We ran HSE06+D3(BJ) on Sn4S4SeTe3 (P3m1) (+2% biaxial strain in the (0001) plane) and found that its calculated electronic band gap is 0.0 eV.
We ran DSH on BeMnS2 (I-42d) (at 4.5 GPa) and found that its calculated electronic band gap is 4.1 eV.
When chalcopyrite GaCuS2 (I-42d) is calculated with PBE0, the calculated electronic band gap is 2.9 eV. Experiment gives GaCuS2 (I-42d) a band gap of 2.43 eV (chalcopyrite).
We ran GFN1-xTB (tight binding) on SnPt4S7Se3 (P3m1) (at 1.5 GPa) (remark: doubtful: so small a gap may close between the k-points) and found that its calculated electronic band gap is 0.0 eV.